| Compound | Symmetry | System | Theory | Remark | Result | experimental value |
|---|---|---|---|---|---|---|
| Mg2Zn4Se4TeS | Cm, monoclinic | - | r²SCAN | - | calculated lowest direct bandgap 2.111 eV | - |
| lead metaborate | Cccm, orthorhombic | - | SCAN | - | calculated lowest direct bandgap 2.716 eV | - |
| C2H4N2Se2 | P21/c, monoclinic | external pressure of 1 GPa | DD-r2SCANH | - | calculated lowest direct bandgap 3.474 eV | - |
| Na2ScInCl6 | R3, rhombohedral | +2.25% uniaxial deformation along [1-100] | HSE | - | calculated lowest direct bandgap 3.693 eV | - |
| HgBrI | Cmc21, orthorhombic | external pressure of 1 GPa | DD-RSH-CAM | - | calculated lowest direct bandgap 3.648 eV; median ħω of optical transitions 7.308 eV | HgBrI (alloy, Cmc21) at ambient pressure: band gap = 2.7 eV (approximate absorption edge from UV-vis diffuse reflectance) |
| Fe3AlInSi3 | P-1 | -2% biaxial strain in the (001) plane | evGW0@r2SCAN | doubtful | calculated lowest direct bandgap 0.815 eV | - |
| BaScAgTe3 | Cmcm, orthorhombic | - | HSE | - | calculated lowest direct bandgap 1.288 eV | - |
| Si2HCl5 | P21/c, monoclinic | external pressure of 1.5 GPa | LDA | - | calculated lowest direct bandgap 4.460 eV | - |
| sodium hydroselenide | P21/m, monoclinic | - | HISS | - | calculated lowest direct bandgap 4.026 eV | - |
| SrTiO3 | Amm2 | - | GGA-PBEsol | - | calculated lowest direct bandgap 2.265 eV | SrTiO3 (cubic perovskite): smallest direct gap = 3.75 eV (298 K, Gamma-Gamma) |
| C18H14N2S4 | P21/c, monoclinic | biaxially strained by -0.5% in the (100) plane | DD-r2SCANH | - | calculated lowest direct bandgap 4.048 eV | - |
| K2Na3Br5 | C2/m, monoclinic | - | SCAN | - | calculated lowest direct bandgap 4.648 eV | - |
| zirconium trisulphide | Cmcm, orthorhombic | - | DD-r2SCANH | - | calculated lowest direct bandgap 2.137 eV | ZrS3 (ZrSe3 type, P21/m): smallest direct gap = 2.57 eV (single crystal, E perpendicular to b, optical absorption) |
| C12H8AuN5O3 | C2, monoclinic | biaxially strained by +1.5% in the (001) plane | r2SCANh | - | calculated lowest direct bandgap 2.241 eV | - |
| CaIn2SiO6 | Cc | -1.2% biaxial strain in the (001) plane | GGA-PBEsol | - | calculated lowest direct bandgap 2.239 eV | - |
| Ag2GeS2Te | Imm2, orthorhombic | shear strain of +1.5% between the [001] and [100] directions | GGA-PBEsol | doubtful: the gap is so narrow that the bands may be crossed or inverted | calculated lowest direct bandgap 0.036 eV | - |